Crystal, Symmetry, Case, Method, Remark, Calculated bandgap energy [eV], measured
ordered Cs0.625Na0.375Te, Cm, -, evGW0@PBEsol, "doubtful: the cells may differ in a second way, such as a distortion that only some of them made, so their differences needn't come from the stated change", 1.80, -
PdRuSc2 (110), P4/mmm, 9.1 Å film, HSE, -, 0.00, -
NiZn3Zr, P21/m, -, LDA, -, 0.00, -
Ru3Pt2Ni, Cm, -, GGA-PBEsol, -, 0.00, -
YCo2Ge2, I4/mmm, "(100) surface, 3.9 Å film", r²SCAN, -, 0.00, -
Sb2SeTe2, P21/m, -, r²SCAN+D3(BJ)+SOC, doubtful: the gap is so narrow that the bands may be crossed or inverted, 0.07, "Sb2SeTe2 (R-3m): band gap = 0.34 eV (296 K, optical transmission)"
CrCuO3SSr2 (100), P4/nmm, 5.8 Å film, GGA-PBEsol, -, 0.19, -
C4MoTi2Zr, R3m, -, HSE, -, 0.00, -
Au4Cu5Ni (110), P4/mmm, 6.2 Å film, HSE, -, 0.00, -
LiLuS2, I41/amd, -, MS0, -, 2.47, -
Hf2TaC2N, P3m1, -, r²SCAN, -, 0.00, -
F3Ga, R-3m, -, GGA-PBEsol, doubtful: two programs disagree under PBEsol, 4.25, "F3Ga (rhombohedral, R-3c): band gap = 9.6 eV"
LuPb2 (101), I4/mmm, 7.3 Å film, HSE, -, 0.00, -
NbVO5, P4/nmm, "(100) surface, 16.9 Å film", r²SCAN, -, 1.91, -
Pt5Cu, C2/m, "(110) surface, 5.3 Å film", GGA-PBEsol, -, 0.00, -
Cs2NaCrF6, Fm-3m, -, HSE, -, 5.73, -